Simulation summary

NaScBi2As2 [Pm], lattice parameters set to NaScBi2Sb2 values; AM05 (remark: doubtful); density of states at the Fermi level: 0.558 states/eV per atom
Pd6Si2Ge [P-6]; MS2 (remark: doubtful: it includes the strain energy of another functional's geometry); formation energy: -0.66 eV per atom
Al [R-3c]; SevenNet-l3i5 (machine-learned potential); volume: 16.8 Å³ per atom; vs measured: Al (Fm-3m): volume 16.60 Å³/atom (diffraction)
NiFe [R-3m]; DFT (PBEsol); density of states within about 0.2 eV of the Fermi level: 1.136 states/eV per atom; spin polarisation near the Fermi level: -56.11 %; largest spin moment on one atom: 2.603 μB; vs measured: Fe0.5Ni0.5 (alloy, Fm-3m): ordered moment 2.54 μB (single crystal, for Fe, 300 K, disordered, neutron scattering)
La2ScAlO6 [P4/mcc]; SevenNet-l3i5 (machine-learned potential); highest zone-centre vibration of the computed cell: 770.2 cm⁻¹; energy relative to the I4/m order: 15.68 meV/atom
MnSnTa2O8 [C2/m], +1.6% (100) biaxial strain; DFT (PBEsol); largest spin moment on one atom: 4.327 μB; energy relative to the unstrained cell: 2.415 meV/atom; mean in-plane stress, positive in tension: 1.799 GPa
ordered Hf0.25Zr0.75O2 [Amm2], (001) plane strained biaxially by +1.5%, remaining dimensions unchanged; DFT (PBE) (remark: doubtful); hole mass (harmonic mean over directions): 1.496 m_e
Al3PAs2 [P3m1]; DFT (PBE); hole mass (harmonic mean over directions): 0.266 m_e; shear modulus (Hill average): 42.12 GPa; Young's modulus (Hill average): 105.8 GPa; elastic constant C11: 135.9 GPa; elastic constant C12: 44.32 GPa
ordered Sr0.5Ca0.5RuO3 [I-42m], +1.2% (001) biaxial strain; DFT (PBE); lattice constant a: 5.555 Å; lattice constant c: 7.926 Å; density: 5.782 g/cm³; mean distance to the nearest neighbour: 2.098 Å; shortest distance from Sr to its first shell of neighbours: 2.568 Å; longest distance from Sr to its first shell of neighbours: 2.777 Å
Pd8PI [P-4]; DFT (PBEsol) (remark: doubtful: it includes the strain energy of another functional's geometry); formation energy: -0.19 eV per atom
ordered Ta0.5Nb0.5WO4 [Cmm2], -2% (010) biaxial strain; PET-OMat-S (machine-learned potential) (remark: doubtful: it relaxed to a cell whose proportions differ from the given one's by over 8%); energy relative to the unstrained cell: 15.84 meV/atom; mean in-plane stress, positive in tension: -10.53 GPa
ordered AlAs0.5Sb0.5 [R3m], +1% (0001) biaxial strain; DFT (PBEsol); volume: 26.4 Å³ per atom
PbSnO2S [P4/mmm]; DFT (PBE); density: 7.373 g/cm³; mean distance to the nearest neighbour: 2.338 Å; lattice constant a: 4.128 Å; lattice constant c: 5.153 Å; mean distance from the Sn site to its 4 nearest neighbours: 2.064 Å
NbTi3Si2Ge2 [Pmmm], ε_[001] = -1.5%, uniaxial; DFT (PBE); lattice constant a: 3.670 Å; lattice constant b: 4.619 Å; lattice constant c: 7.421 Å; density: 5.781 g/cm³; mean distance to the nearest neighbour: 2.602 Å; shortest distance from Ge to its first shell of neighbours: 2.605 Å
Bi2CuO4 [I4/mmm]; DFT (PBE); volume: 14.1 Å³ per atom; vs measured: Bi2CuO4 (P4/ncc): volume 14.96 Å³/atom (30 K, diffraction)
Ga3PAsSb [P3m1], -1.5% (0001) biaxial strain; DFT (PBEsol); strain normal to the (0001) plane: 0.720 %